In3Al3Se2Te4 in Cm, +1% biaxial strain in the (001) plane | r2SCAN+D3(BJ) | calculated minimum vertical band gap 1.587 eV
Cd6S2SeTe3 in Cm, +1% biaxial strain in the (001) plane | PET-OMAD-S+D3(BJ) (machine-learned potential) | volume 28.9 Å³ per atom
Ca5BaO6 in C2/m, +3% (001) biaxial strain | DFT (r2SCAN) (remark: doubtful) | electron band mass 0.57 m_0
ordered In0.4Ga0.6P in Cm, uniaxial strain ∥ [010]: -2.4% | GFN1-xTB (tight binding) | volume 23.4 Å³ per atom
β-niobium hemicarbide | DFT (r2SCAN) | volume 14.0 Å³ per atom
Co4RuZr in F-43m, +1% (001) biaxial strain | DFT (r2SCAN) | near-Fermi-level density of states (DOS, window half-width ≈ 0.2 eV) 0.971 states/eV per atom | DOS spin polarization near EF -51.24 % | largest local magnetic moment (spin contribution) 1.749 μB
ZnNiZrSi2 in I-4m2 | TM | volume 14.2 Å³ per atom
Cu8Pd in I4/mmm, uniaxial strain ∥ [001]: -1.2% | GFN1-xTB (tight binding) | volume 13.9 Å³ per atom
Fe5Pt6Co in Cmmm, under 10 GPa pressure | DFT (PBEsol) | volume 12.8 Å³ per atom
CSe2 (carbon diselenide) in Pa-3, under 2 GPa pressure | r2SCAN+D3(BJ) | calculated Eg 2.29 eV
SnGe3Se3Te in Pm, shear strain of +3.38% between the [010] and [100] directions | GW (G₀W₀@PBE) | calculated minimum vertical band gap 0.970 eV
ordered Hf0.75Zr0.25O2 in Amm2, +2% (001) biaxial strain | DFT (PBEsol) | volume 11.3 Å³ per atom
4H-germanium in P63/mmc, shear strain of +4.5% between the [0001] and [11-20] directions | Tersoff (force field) (remark: without LO-TO splitting) | highest Γ-point phonon frequency 339 cm⁻¹; vs measured: unstrained Ge (diamond, Fd-3m): highest zone-centre phonon = 300.7 cm⁻¹ (single crystal, 298 K, Raman scattering)
CuAu-ordered CuInS2 in P-4m2 | DFT (PBEsol) | volume 20.8 Å³ per atom; vs measured: CuInS2 (I-42d): volume = 21.04 Å³/atom (diffraction)
Yb4Sb2O in I4/mmm | DFT (r2SCAN) | electron band mass 0.17 m_0
Y2CF2 in P-3m1 | optB88-vdW+U | calculated minimum vertical band gap 1.273 eV
Mg2Pb6TeSSe6 in I4mm | DFT (LDA) (remark: doubtful: it includes the strain energy of another functional's geometry) | heat of formation -0.69 eV per atom
AuFe2Ta3 in P4/mmm | DFT (PBEsol) | near-Fermi-level density of states (DOS, window half-width ≈ 0.2 eV) 0.933 states/eV per atom | Hill shear modulus 80.38 GPa | VRH Young's modulus 216.5 GPa | C11 376.9 GPa | C12 146.6 GPa | C13 185.8 GPa
Ce2HfO6 in P-3m1, -3% uniaxial strain along [0001], other dimensions held | B3LYP | calculated minimum vertical band gap 3.592 eV
Cd2SeO in P-4m2 | hybrid DFT (HSE06) | C33 64.83 GPa | C44 18.39 GPa | νH 0.386 | polycrystalline longitudinal sound velocity 3.865 km s⁻¹ | speed of sound (shear waves, polycrystal) 1.667 km s⁻¹ | Debye temperature ΘD from the average sound velocity 201.9 K
Cu2Pt6Ca3Ba in R3m | mBEEF (remark: doubtful: it includes the strain energy of another functional's geometry) | heat of formation -0.80 eV per atom
PtRuBaO6 in P312 | PBEsol+DMFT | largest long-lived d-shell local moment in the paramagnetic state 1.619 μB | max. d-shell μ_inst 2.193 μB
Hg3STe2 in P1 | DFT (PBEsol) | calculated Eg 0.49 eV
ordered Zr0.5Ti0.5Pd in P4/mmm, -1% (001) biaxial strain | MS-PBEl | near-Fermi-level density of states (DOS, window half-width ≈ 0.2 eV) 0.820 states/eV per atom | average vF 4.101 10⁵ m/s | strain-induced change in total energy 2.257 meV per atom | average of the two in-plane principal stresses (tension taken as positive) -2.138 GPa
Cr6Ti7 in R-3m | SevenNet-l3i5 (machine-learned potential) (remark: without LO-TO splitting) | highest Γ-point phonon frequency 370 cm⁻¹
Al5Ru2Ti in Cm | HSE12s | near-Fermi-level density of states (DOS, window half-width ≈ 0.2 eV) 0.435 states/eV per atom
SnIn2CaO6 in R-3 | DFT (PBEsol) | heat of formation -1.98 eV per atom
C28H24N2O4Te4 in P-1 | HSE06+D3 | ρ_calc 2.192 g cm⁻³ | mean nearest-neighbour (NN) spacing 1.223 Å | a 5.085 Å | unit cell dimension b 11.06 Å | c lattice constant 13.80 Å | mean distance between the tellurium site and the 2 closest atoms 2.062 Å
HfAu3NaTe4 in P-43m, +1.2% (001) biaxial strain | r2SCANh | calculated Eg 1.25 eV
Au6BBi2 in Fm-3m | DFT (r2SCAN) | volume 19.1 Å³ per atom
Al6CuCoPt4 in I4/mmm, +1% (001) biaxial strain | DFT (PBEsol) | near-Fermi-level density of states (DOS, window half-width ≈ 0.4 eV) 0.361 states/eV per atom | strain-induced change in total energy 1.122 meV per atom | average of the two in-plane principal stresses (tension taken as positive) 1.417 GPa
Nb2Mg3O8 in C2/m | MACE-MPA-0+D3(BJ) (machine-learned potential) (remark: without LO-TO splitting) | highest Γ-point phonon frequency 806 cm⁻¹